DFT results

r2SCAN+rVV10 on rescaled rev-vdW-DF2 geometries gives Mg in place of one Al atom in the top plane of the Al-terminated Al3Ti(110) surface (remark: the same calculation in rev-vdW-DF2 missed its lab check on pure metals) a substitution energy of Mg for Al relative to bulk Mg and bulk Al of 0.40 eV and a segregation energy E_seg with respect to the same type of site at a depth of 5.4 Å (negative if this site is favoured) of -0.80 eV. B2GP-PLYP-D3(BJ)//ωB97X-D3(BJ) predicts that the gas-phase bond fission of VI4 yielding VI3 + I (remark: not checked against measurements; an electronic state is unsure) has a bond strength (BDE, 0 K) of 2.62 eV. HSE06 hybrid DFT gives a copper-for-zirconium substitution in m-zirconium dioxide (in its lowest form at each charge) (remark: the spin is unsure; not checked against measurements) a change in defect formation energy at -1.5% volumetric strain under hydrostatic deformation, charge state -1, Fermi level at the VBM of -23 meV, a change in defect formation energy at +1.5% volumetric strain under hydrostatic deformation, charge state -1, Fermi level at the VBM of 5 meV, a formation energy at -2% (001) biaxial strain relative to the unstrained crystal, charge state -1, Fermi level at the valence band maximum of 118 meV, a formation energy at +2% (001) biaxial strain relative to the unstrained crystal, charge state -1, Fermi level at the valence band maximum of -54 meV, a ΔEf (q = -1, EF = E_VBM) at -1% strain under uniaxial stress along [100] of -4 meV and a ΔEf (q = -1, EF = E_VBM) at +1% strain under uniaxial stress along [100] of -8 meV. r2SCAN meta-GGA gives interstitial hydrogen in amorphous indium gallium zinc oxide (In:Ga:Zn = 2:3:1) (charge -1, as a hydroxyl whose O is bonded to Ga at 1.87 Å, In at 2.26 Å, In at 2.45 Å, with the next O 1.5 Å from H) (remark: a learned potential made the glass; this method's wavenumbers just missed their lab check) a harmonic vibrational frequency of the O-H stretch of 2448 cm⁻¹, a d(O–H) of 1.032 Å and a Bader charge on H of 0.63 e. r2SCAN+rVV10 gives interstitial vanadium inside the layer in free-standing monolayer 2H-WS2 (remark: the same atoms are lower as another defect; not checked against measurements) a neutral-state formation energy with body-centred cubic vanadium as the reference phase of 4.53 eV. r2SCAN+rVV10//rev-vdW-DF2 predicts that the reaction OH* → H* + O* on N-terminated ε-TaN(10-11) (remark: not checked against measurements) has an energy change of the surface reaction, each species adsorbed on its own of -1.14 eV. r2SCAN meta-GGA predicts that a Zn atom (bonded to 5 O; to 4 O without the defect; 3.83 Å from the defect) at interstitial H (charge +1; as a hydroxyl; nearest metals Zn at 2.4 Å, Zn at 2.4 Å, In at 2.6 Å, Zn at 2.7 Å and In at 2.9 Å) in amorphous InGaZnO4 (cooled at 3 K/ps) (remark: not checked against measurements; a learned potential made the glass; without the cell's charged background, about 0.2 eV higher per unit of positive charge; with the core hole its sign may differ) has an initial-state contribution to the Zn 1s binding energy shift from the average over Zn atoms in the defect-free film of -0.12 eV and an initial-state zinc 1s core-electron binding energy minus that of the same atom without the defect of -0.04 eV. rev-vdW-DF2//r2SCAN+rVV10 predicts that the reaction Si2H6(g) + H* → SiH3* + SiH4(g) (exchange with a surface group; the molecule's Si atom gives one of its own H atoms to the leaving group, and takes the surface's) at a surface Si atom at a step's edge on stepped Si(001)-2x1:H surface, SB steps, no rebonding at the edge (4.73 nm² cell) (remark: not checked against measurements) has a ΔE_ads before reaction (negative if bound) of -0.31 eV, a ΔE_rxn from the separated reactants to the separated products of -0.15 eV, an energy change from separated reactants to products still adsorbed on the surface of -0.36 eV and an E_des (product) of 0.21 eV. B2GP-PLYP-D3(BJ)//ωB97X-D3(BJ) predicts that the gas-phase dissociative ionization e⁻ + Si(OMe)2(OEt) → Si(OMe)2⁺ + OEt + 2 e⁻ (remark: not checked against measurements; a structure keeps a stray imaginary mode) has a thermochemical threshold at 0 K of 11.26 eV. RPBE-D3//r2SCAN+rVV10 predicts that Pt(MeCp)Me3 adsorbed on bare bixbyite In2O3(111) (coverage 0.56 per nm², intact) (remark: not checked against measurements) has an adsorption energy (negative if bound) of -0.96 eV. r2SCAN meta-GGA gives Ni on Co's site in B20 CoSi [P213] (remark: a doubtful electronic state; not checked against measurements) a defect relaxation volume of 0.6 Å3, a dE_f/dε for biaxial strain in the (001) plane, tension positive of -11 meV/% and a slope of defect formation energy vs. axial tensile strain, uniaxial stress in the [100] direction of -4 meV/%. RPBE ΔSCF on r2SCAN+rVV10 geometries predicts that a surface W atom (bonded to 10 W, and to Mo of the adsorbate; level with the adsorbate-free surface's top heavy atom) beside reacted MoF6 (split into F4Mo (on W) and 2 × F (on W)) on bare W(110) (coverage 0.88 per nm²) (remark: its lab check passed, but had no case like this; other products may be lower) has a W 4f7/2 binding energy (referenced to the Fermi level, calibrated to one measured line) of 31.04 eV and a W 4f7/2 core-level shift with respect to the substrate line of -0.35 eV. r2SCAN+rVV10 predicts that the reaction [C5H13O2Si]* + Ru(dmbd)(CO)3 → [C5H13O2Si]Ru(dmbd)(CO)2* + CO (Ru(dmbd)(CO)3 = tricarbonyl(2,3-dimethylbutadiene)ruthenium) at a full inhibitor layer of trimethoxy(propyl)silane (bound by Si(nPr)(OMe)3 + H* → SiC5H13O2* + CH4O; 2.8 per nm²), less one molecule per cell, on amorphous SiO2 with 4.1 OH per nm² (1.45 nm² cell) (remark: not checked against measurements; an unconfirmed saddle; one patch of a glass that a learned potential made; the slab has a lower form) has an ETS − E(separated reactants) of 1.10 eV and an activation energy from the adsorbed state of 2.00 eV. In experiments on Zr2SnC (P63/mmc), a = 3.358 Å (powder). r2SCAN meta-GGA predicts that zirconium tin carbide MAX phase has a unit cell dimension a of 3.377 Å and a c lattice constant of 14.653 Å. r2SCAN meta-GGA predicts that 4H-SiC (space group P6₃mc) in which Bi replaces 6.25% of the C atoms (3.0×10²¹ cm⁻³) (periodic array of neutral dopants, site beside 4 Si (hexagonal), at the undoped r2SCAN lattice, site symmetry 3m, no spin-orbit coupling) (remark: not checked against measurements; another form is close in energy, and other methods may prefer it) has a magnetic moment per dopant atom of 0.51 Bohr magnetons, a local magnetization on Bi of 0.11 Bohr magnetons and a moment carried by the atoms neighbouring bismuth of 0.07 Bohr magnetons. r2SCAN+rVV10 gives Co substituting for Si at the coincidence interface of Si-terminated CoSi2(111) with two sheets of graphene (substituting on the most open Si site, one antisite atom per 1.10 nm², matched at 3:7 surface cells, rotated by 10.9°, graphene strained by 0.1% and 0.1%) (remark: not checked against measurements; an idealized interface, with no sites tried inside the graphene; the antisite atom relaxes over 1 Å off that site) an impurity segregation energy with respect to a substitutional lattice site in bulk CoSi2 (negative if bound) of -0.91 eV. LAK gives A15 Mo3Sn (r2SCAN structure) a ρ₀λ product (constant mean free path approximation) of 9.84 ×10⁻¹⁶ Ω m². DD-PBE0 on HSE06 geometries predicts that the fluorine-hydrogen pair (F(i)–H(i)) in m-hafnia (charge -1, spin 1/2, about C1 symmetry, nucleus: H with 1 O at 0.97 Å and 1 Hf at 2.42 Å, part of the defect, 2.42 Å from the atom with the most spin) (remark: this charge is never the stable one) has an isotropic hyperfine constant a of the ¹H nucleus of 10.6 MHz, an electron–nuclear dipolar coupling A_dip of ¹H (A∥ = A_iso + 2A_dip) of 1.94 MHz and a net spin within the atom's Voronoi cell of 0.013 electrons. ωB97M-V//ωB97X-D3(BJ) gives gaseous GaMe(OH)⁻ (anion of: hydroxo(methyl)gallium) a 2S+1 (ground state) of 1. rev-vdW-DF2 gives O penetration into Rh(111) (the most weakly bound atom of an adsorbed layer of 10.6 O atoms/nm² (6 per cell), with the others left on the surface, from its most stable site up to 2.15 Å deep to that 2.15 to 4.3 Å deep) (remark: not checked against measurements) an Ea (overall, without ZPE) of 2.05 eV, a zero-point energy (ZPE) contribution to the activation barrier of -0.03 eV and an attempt frequency at 300 °C of 8.3e+12 s⁻¹. r2SCAN + spin-orbit coupling predicts that LiLuSn [No. 186] (r2SCAN structure) has a Sharvin conductance per unit area through the (0001) plane of 0.122 ×10¹⁵ S/m², a Sharvin conductance per unit area through the (10-10) plane of 0.145 ×10¹⁵ S/m², a Sharvin conductance per unit area through the (11-20) plane of 0.147 ×10¹⁵ S/m² and a Sharvin conductance per unit area through the (10-11) plane of 0.136 ×10¹⁵ S/m². r2SCAN + spin-orbit coupling predicts that purple plague (AuAl2) [Fm-3m] (remark: not checked against measurements) has a Fermi surface area (both spin channels included) of 27.2 Å⁻², a ⟨vF⟩ of 11.5 ×10⁵ m/s and a Fermi-level DOS per atom of 0.289 states/(eV atom). HSE06 on r2SCAN geometries gives slip by 1/6[11-2] on the (111) plane in germanium [No. 227] (in the glide set, beside an intrinsic fault, as in twinning) (remark: not checked against measurements; the cell has little or no gap) an unstable stacking-fault energy with the perfect crystal as zero, atoms relaxed only normal to the slip plane of 1751 mJ/m² and a generalised planar fault energy at full slip, measured from the fault-free crystal, with relaxation restricted to the normal direction of 55.3 mJ/m². r2SCAN+rVV10 predicts that a bilayer of α-In2Se3 (fourfold side down) on α-In2Se3 (fourfold side up) midway between AcBbA BcCaB and AcBbA CaAbC stacking (sites lettered from the bottom, anions in capitals, in an applied vertical field D/ε0, positive upward, atoms held fixed) (remark: not checked against measurements) has an energy relative to AcBbA BcCaB stacking at 2 V/nm of 19.86 meV per unit cell. HSE06 hybrid DFT predicts that interstitial oxygen in amorphous indium gallium zinc oxide (In:Ga:Zn = 4:2:3) (at a site where it rests at charge 0 as a peroxide ion, with O bonded to Zn at 1.91 Å, Zn at 2.05 Å, and O bonded to In at 2.13 Å, In at 2.28 Å, In at 2.52 Å, Fermi level at the conduction band minimum, against ½O2) (remark: a learned potential made the glass; not checked against measurements, and a related check on crystals missed; one site in one model) has an E_f (q = 0) of 0.71 eV and an E_f (q = -2) of 0.14 eV. DLPNO-CCSD(T)/CBS//B3LYP-D4 plus ωB97M-V/SMD solvation gives the aqueous cleavage of the Si-O bond of Si(OSiH3)(OH)2-OSiH3 (a cluster model of SiO2) by HF (2 further explicit waters, etchant at 1 mol/L, associative path) (remark: this method missed its lab check; in ωB97M-V/SMD it lies below a neighboring minimum, so is no barrier from that side) a G(TS2) − G(separated reactants) for H transfer at 25 °C of 57.3 kJ/mol. PBEsol with a finer k-mesh on r2SCAN+rVV10 geometries predicts that a shorted capacitor of wurtzite Ga0.67Sc0.33N (0001) between Ta-ended TaN(111) electrodes (8 cation planes thick, ordered alloy with zigzag chains of the rarer cation, rock-salt TaN strained to fit the film, single domain) (remark: the same calculation in r2SCAN+rVV10 missed its lab check; the electrode is strained by up to 6.5%; an interface reacted; includes any change in the interface's bonding) has an n-type SBH difference between polarization states (away from minus toward the electrode) of 0.70 eV. LAK on r2SCAN geometries gives an In atom (neighbours O at 2.09, 2.22, 2.24, 2.30 and 2.45 Å; H at 1.79 Å; nearest metal In at 3.11 Å; 1.79 Å from the defect) at an O vacancy holding two H (charge 0; as two H on metals; the missing O was bonded to 3 In and 1 Zn; nearest metals In at 2.0 Å, In at 2.5 Å, Zn at 2.5 Å, In at 2.7 Å and In at 2.8 Å) in a-InGaZnO (In:Ga:Zn = 5:1:3) (remark: such values missed their lab check, which had only other elements; a learned potential made the glass; includes a lasting rearrangement of the glass) a ¹¹⁵In C_Q of -379 MHz and a quadrupole asymmetry parameter η of 0.28. r2SCAN+rVV10 gives single Ga atom on freestanding graphene with an alternating N/O-substituted divacancy of 4 rim atoms (at the transition state for passing through) a distance from the sheet's mid-plane of 0.00 Å, a Bader charge on the Ga atom of 1.77 e, a Hirshfeld-partitioned spin magnetization on Ga of 0.00 Bohr magnetons, a total magnetization of 0 Bohr magnetons, a shortest Ga–N distance d_min of 1.84 Å and a shortest Ga–O distance d_min of 1.94 Å. r2SCAN molecular dynamics predicts that the recoil ejection of GeH2 from the surface of dimerized Si0.5Ge0.5(100) (2×1) precovered with one H per dimer atom and loaded with an additional 2.4 HF per nm² (kick along the outward normal to the group GeH2 as a whole, which has 1 Ge-Si and 1 Ge-Ge bonds to the surface and whose Ge lies 2.98 Å below the highest atom, 1.22 nm² cell at 0 K, one trajectory after a recoil of 5.64 eV) has an increase in potential energy at t = 14.8 fs of 0.86 eV, an increase in potential energy at t = 29.8 fs of 2.15 eV, an increase in potential energy at t = 49.3 fs of 3.45 eV, an increase in potential energy at t = 80.8 fs of 4.27 eV, an increase in potential energy at t = 137.8 fs of 4.61 eV and an increase in potential energy at t = 223.3 fs of 4.63 eV. scalar-relativistic MP2 gives an isolated pair of neutral Ne and Ga atoms (lowest electronic state found, relative to the separate atoms) (remark: not checked against measurements) an interaction energy at a separation of 0.45 Å of 843.2 eV, an interaction energy at a separation of 0.5 Å of 619.2 eV, an interaction energy at a separation of 0.6 Å of 355.6 eV, an interaction energy at a separation of 0.8 Å of 134.8 eV, an interaction energy at a separation of 0.9 Å of 81.12 eV and an interaction energy at a separation of 1 Å of 48.84 eV. r2SCAN+rVV10 gives Ir_3 on NH-terminated TiN(111), NH filling every site of the next N layer (lowest flat-lying form) (remark: an idealized termination; the flat form isn't level) a r_min(Ir-Ir) within the cluster of 2.22 Å, a distance to the nearest surface N atom of 1.98 Å, a net Bader charge of the cluster of -0.35 e, a cluster-projected net spin moment, Hirshfeld scheme of 0.0 Bohr magnetons and a cluster–substrate binding energy excluding the relaxation of the detached cluster (positive = bound) of 2.71 eV.